First-principles data

According to GGA-PBEsol, the (110) Na₇O₆P surface (Cc) (remark: may be polar) has a surface energy of 0.5 J m-2.

At the HSE06 (on a learned potential's structures, which DFT didn't relax again where its forces were small, with any size correction from that potential's own relaxations, and in HSE06's lattice) level, O₃TiV (R3c) shows a HSE06 hybrid-functional diffusion barrier of oxygen vacancies along the easiest route of 1.00 eV.

According to r²SCAN, the (101̄0) CoRh₃ surface (P6₃/mmc) has a surface energy of 2.3 J m-2.

At the r²SCAN level, Ni9CdInSnN3 (R3m) shows a shear modulus G of 43 GPa and an elastic modulus of 117 GPa.

At the r²SCAN level, AsCuSe (Pbcn) shows a bulk modulus B0 of 68 GPa.

At the r2SCAN+rVV10 level, wurtzite-derived N₄WZn₃ shows an E_f of -0.5 eV atom⁻¹.

According to r²SCAN, the (101) AlOsRe₄V₃W surface (I4/mmm) has a surface energy of 3.4 J m-2.

According to r²SCAN, TaW3B4 (Pmm2) has a bulk modulus B0 of 344 GPa. Measurements on Ta0.25W0.75B (alloy, Cmcm) find a bulk modulus of 340 GPa (radial X-ray diffraction in a diamond-anvil cell).